Simulation summary

At the PBEsol level, a 2D sheet of ordered Sn0.5Ge0.5Bi2Te4 (+1% uniaxial strain along the shortest lattice vector) shows an electron affinity of 4.39 eV.

According to MACE-MPA-0 (machine-learned potential), Ga6N3P2As [No. 156] has a volume of 16.5 Å³/atom.

At the PBE level, Cd3Be3SSe5 [No. 156] shows a lattice constant a of 3.949 Å, a lattice constant c of 20.07 Å, a density of 4.846 g/cm³, a mean distance to the nearest neighbour of 2.345 Å, a shortest distance from Se to its first shell of neighbours of 2.210 Å and a longest distance from Se to its first shell of neighbours of 2.643 Å.

At the MACE-MPA-0 (machine-learned potential) level, Ni3Ag2Cu3Al4 [P3m1] shows a volume of 13.4 Å³/atom.

According to GW (G0W0 from LDA), rutile GeO2 has a calculated band gap of 3.66 eV. Experiment gives GeO2 (P42/mnm) a band gap of 4.6 eV (rutile).

According to PBE, LaTaO4 [P-4m2] (remark: doubtful) has a hole mass (harmonic mean over directions) of 6.258 m_e.

At the PBE level, RuSi [No. 194] (P = 4.5 GPa) shows a density of states within about 0.2 eV of the Fermi level of 0.518 states/eV per atom and an enthalpy relative to the P213 structure of 269.4 meV/atom.

At the r²SCAN+rVV10 level, WTaS2Te2 [No. 6] shows a density of states within about 0.4 eV of the Fermi level of 0.357 states/eV per atom.

At the LDA level, NaMoC3 [No. 221] (constrained to the NaMoO3 lattice) (remark: doubtful) shows a density of states within about 0.2 eV of the Fermi level of 0.611 states/eV per atom.

At the mBJ level, ordered ZrGe0.5Si0.5O4 [No. 35] (constrained to the Zr2TiSiO8 lattice) (remark: doubtful) shows a mean electron effective mass of 2.21 m_e.

According to rVV10, CoSnH3 [No. 63] (P = 4 GPa) has a lattice constant a of 3.237 Å, a lattice constant b of 13.12 Å, a lattice constant c of 4.745 Å, a density of 5.955 g/cm³, a mean distance to the nearest neighbour of 1.477 Å and a mean distance from the Sn site to its 15 nearest neighbours of 2.726 Å.

According to LDA, ordered Ga0.8Al0.2P0.4Sb0.6 [No. 160] has a calculated band gap of 0.00 eV.

According to PBE, CrNbC2 [No. 123] has a density of states within about 0.2 eV of the Fermi level of 0.486 states/eV per atom, a mean Fermi velocity of 3.473 10⁵ m/s, a spin polarisation near the Fermi level of 40.67 % and a largest spin moment on one atom of 2.386 μB.

At the r2SCAN level, YTaO4 [No. 65] shows a formation energy of -3.42 eV/atom. Measurements on YTaO4 (M' monoclinic, P2/c) find a formation enthalpy of -2067 kJ/mol (powder, 298 K, oxide melt solution calorimetry with literature oxide enthalpies).

At the SCAN level, VHfSi2 [No. 47] (constrained to the VTiSi2 lattice) shows a density of states within about 0.2 eV of the Fermi level of 0.563 states/eV per atom and a mean Fermi velocity of 4.822 10⁵ m/s.

According to LDA, MnVSb2 [No. 164] has a density of states within about 0.2 eV of the Fermi level of 1.032 states/eV per atom, a mean Fermi velocity of 1.922 10⁵ m/s, a spin polarisation near the Fermi level of 19.82 % and a largest spin moment on one atom of 2.810 μB.

According to revPBE, Nb2O5 [I4/mmm] has a calculated smallest direct gap of 0.820 eV. Experiment gives Nb2O5 (orthorhombic, Pbam) a band gap of 3.5 eV.

According to PBE, ZrNb7N8 [No. 12] (+2% biaxial strain parallel to (010), zero out-of-plane strain) has a density of states within about 0.4 eV of the Fermi level of 0.396 states/eV per atom, an energy relative to the unstrained cell of 16.50 meV/atom and a mean in-plane stress, positive in tension of 11.68 GPa.

At the LDA level, Sr2ScNbO6 [No. 123] shows a calculated band gap of 0.75 eV.

At the PBE level, fluorite TiO2 [Fm-3m] (remark: without LO-TO splitting) shows a highest zone-center phonon frequency of 565 cm-1. When TiO2 (rutile, P42/mnm) is measured, the highest zone-centre phonon is 826 cm⁻¹ (Raman-active B2g mode).

At the PET-OMAD-S+D3(BJ) (machine-learned potential) level, Ti2Sn3S5Se5 [No. 156] (+1.5% (0001) biaxial strain) shows an energy relative to the unstrained cell of 3.954 meV/atom and a mean in-plane stress, positive in tension of 1.993 GPa.

At the HSE06+SOC level, ZnTe [F-43m] shows a calculated band gap of 1.80 eV. Measurements on it find a band gap of 2.26 eV (bulk).

According to PBEsol, a 2D sheet of TaWMo2Se8 has a density of states within about 0.2 eV of the Fermi level of 0.484 states/eV per atom.

According to revPBE, a 2D sheet of NbTe2 has a density of states within about 0.2 eV of the Fermi level of 1.039 states/eV per atom.